Computed values

Crystal	Space group	System	Method	Remark	Theoretical band gap [eV]	measured
titanium zirconium oxide TiZrO₄	Pmc2₁	same cell size and shape as TiGeO₄	PBEsol	-	3.19	unstrained TiZrO4 (alloy, Pbcn): band gap 3.65 eV (diffuse reflectance at room temperature)
PdCoO₂ delafossite	-	P = 10 GPa	HISS	-	0.00	PdCoO2 (R-3m) at ambient pressure: band gap 0 eV (a metal, no gap)
Sc₆Bi₃TeSe₂	C2/m	-	HSE06	-	0.00	-
RhNi2Co3	P4/mmm	-	HSE06	doubtful: it relaxed to a cell whose proportions differ from the given one's by over 8%	0.00	-